Computed values

Q: What does GGA-PBEsol give for Bi2TmO4Br (space group P4/mmm, tetragonal) ((001) biaxial strain, ε∥ = +1.5%, ε⊥ = 0)?
A: The ⟨dNN⟩ is 2.412 Å, the smallest first-neighbour distance of oxygen is 2.243 Å and the largest O–ligand distance in the first coordination shell is 2.375 Å.

Task: estimate the HSE result for B1 zirconium nitride (uniaxially strained by +1.2% along [001]).
Answer: density of electronic states g(E) within roughly 0.2 eV on either side of the Fermi level 0.281 states/eV per atom, average Fermi velocity 11.84 10⁵ m/s, energy relative to the unstrained structure 2.999 meV/atom and tension-positive uniaxial stress 6.393 GPa

Task: estimate the r2SCAN+rVV10 result for Sn3SSe2Te3 (space group P3m1, trigonal) (remark: doubtful: it relaxed to a cell whose proportions differ from the given one's by over 8%).
Answer: bulk modulus B0 30 GPa

Q: What does MACE-MPA-0 (machine-learned potential) give for Ba4Li3AgP4 (space group Imm2)?
A: The shear sound speed (polycrystalline) is 2.477 km/s and the elastic Debye temperature θD is 277.6 K.

Task: estimate the GGA-PBEsol result for BaB2HfO6 (space group R-3, rhombohedral) (uniaxially strained by +1% along [11-20]).
Answer: minimum optical phonon frequency ω_min at the Γ point (imaginary modes negative) 72.54 cm⁻¹

Q: What does GGA-PBEsol give for AlGa3P2As2 (space group R3m, rhombohedral)?
A: The minimum optical phonon frequency ω_min at the Γ point (imaginary modes negative) is 53.56 cm⁻¹, the average κL at room temperature is 30.40 W/(m K), the lattice thermal conductivity κ⊥ (normal to c) at room temperature is 34.74 W/(m K) and the isotropic average of the lattice thermal conductivity tensor at room temperature in the absence of isotopic disorder is 31.16 W/(m K).

Q: What does r2SCAN0 give for AlNaPH (space group P6_3mc, hexagonal)?
A: The computed energy band gap is 4.1 eV.

Q: What does r²SCAN give for Zn2TiSi (space group C2/m, monoclinic)?
A: The unit-cell edge length a is 5.321 Å, the unit-cell edge length b is 5.312 Å, the c is 3.967 Å, the density ρ is 6.122 g/cc, the ⟨dNN⟩ is 2.656 Å and the mean bond length at the Si site for 12-fold coordination is 2.708 Å.

Task: estimate the MS0 result for La2AlPb (space group Amm2).
Answer: density of electronic states g(E) within roughly 0.2 eV on either side of the Fermi level 0.951 states/eV per atom and average Fermi velocity 2.391 10⁵ m/s

Task: estimate the LDA result for GaInSSe (space group C2/m, monoclinic).
Answer: directional harmonic mean hole mass ⟨1/mh*⟩⁻¹ 0.401 mₑ

Q: What does GGA-PBEsol give for CoNb5 (space group P2/m, monoclinic)?
A: The density of electronic states g(E) within roughly 0.4 eV on either side of the Fermi level is 0.990 states/eV per atom and the maximum zone-centre phonon frequency ω_max of the modelled cell is 256.8 cm⁻¹.

Task: estimate the r²SCAN result for TiHfCN (space group Pmma, orthorhombic).
Answer: electrical resistivity at 300 K 53 micro-ohm cm

Task: estimate the B1WC result for Mg5SSe4 (space group Immm, orthorhombic) (uniaxially strained by +3.6% along [010]).
Answer: computed smallest valence-to-conduction band gap at the same k-point 2.961 eV

Task: estimate the MACE-MPA-0 (machine-learned potential) result for Pr2Zr2O5S2 (space group I4/mmm).
Answer: volume 18 A^3/atom

Q: What does GGA-PBEsol give for AuVNb2 (space group P4/mmm, tetragonal)?
A: The direction-averaged ρλ is 8.848 10⁻¹⁶ Ω m², the basal-plane ρλ is 9.389 10⁻¹⁶ Ω m², the c-axis resistivity–mean free path product is 7.933 10⁻¹⁶ Ω m², the polycrystalline Poisson's ratio ν (Hill average) is 0.403, the longitudinal wave speed cL in a polycrystal is 4.719 km/s and the shear sound speed (polycrystalline) is 1.899 km/s.

Q: What does GGA-PBEsol give for GaZnMg2Sr (space group I4mm, tetragonal)?
A: The formation enthalpy is -0.2 eV per atom.

Task: estimate the r2SCAN+rVV10 result for Cu2BaO2 (space group I4_1/amd, tetragonal).
Answer: volume 16 A^3/atom
When it is measured, the volume is 16.48 Å³/atom (diffraction).

Task: estimate the PET-OMat-S (machine-learned potential) result for Rh2Ir2Fe (space group Cm, monoclinic) (remark: not the ground state).
Answer: formation enthalpy -0.1 eV per atom

Task: estimate the HSE result for Nb4Ta3Ti (space group P4/mmm, tetragonal).
Answer: formation enthalpy 0.0 eV per atom

Task: estimate the HISS result for Sr2Si2AsP3 (space group C2, monoclinic).
Answer: longitudinal wave speed cL in a polycrystal 5.212 km/s, shear sound speed (polycrystalline) 2.763 km/s and elastic Debye temperature θD 321.2 K

Task: estimate the GGA-PBEsol result for Hf3TiC4 (space group Pm-3m).
Answer: bulk modulus B0 249 GPa

Task: estimate the GAM result for Al2ZnCuAu2Ti2 (space group P-4m2, tetragonal).
Answer: density of electronic states g(E) within roughly 0.2 eV on either side of the Fermi level 0.793 states/eV per atom

Q: What does PET-OMat-S (machine-learned potential) give for CdCu2O4 (space group I4_1/amd, tetragonal)?
A: The minimum optical phonon frequency ω_min at the Γ point (imaginary modes negative) is 40.50 cm⁻¹.

Task: estimate the HSE result for AgAu2W (space group P4/mmm, tetragonal).
Answer: formation enthalpy 0.3 eV per atom

Q: What does SevenNet-0 (machine-learned potential) give for Ba4As (space group Pm-3m)?
A: The volume is 56 A^3/atom.

Task: estimate the evGW0@PBEsol result for Cd2AgCuBa2S5 (space group Cm, monoclinic) ((001) biaxial strain, ε = +1.5%).
Answer: computed smallest valence-to-conduction band gap at the same k-point 1.698 eV

Q: What does PET-MAD-S 1.6 (machine-learned potential) give for SnPb3Se4 (space group C2/m, monoclinic)?
A: The formation enthalpy is -0.6 eV per atom.

Q: What does EV93 give for Zn8S5Te3 (space group P3m1, trigonal)?
A: The directional harmonic mean hole mass ⟨1/mh*⟩⁻¹ is 0.350 mₑ.

Task: estimate the PET-OMAD-S (machine-learned potential) result for Au2AgIn2Sn (space group P-4m2).
Answer: minimum optical phonon frequency ω_min at the Γ point (imaginary modes negative) 34.63 cm⁻¹

Task: estimate the GGA-PBEsol result for SnRbAs (space group R3m, rhombohedral).
Answer: directional harmonic mean hole mass ⟨1/mh*⟩⁻¹ 0.231 mₑ, G_VRH 17.29 GPa, VRH Young's modulus 42.94 GPa, elastic constant C11 55.75 GPa and elastic constant C12 17.55 GPa

Q: What does SCAN+rVV10 give for InMn2Ge (space group P4/mmm, tetragonal) (remark: doubtful: it relaxed to a cell whose proportions differ from the given one's by over 8%)?
A: The formation enthalpy is 0.0 eV per atom.

Task: estimate the PBEsol+U result for Cu2Eu2SiGe (space group P-6m2, hexagonal).
Answer: computed energy band gap 0.0 eV